DFT results

Formula; Functional; Atomic volume [Å³ per atom]; measured
willemite-II Si3N4; SevenNet-0 (machine-learned potential); 9.7; Si3N4 (P63/m): volume = 10.42 Å³/atom (diffraction)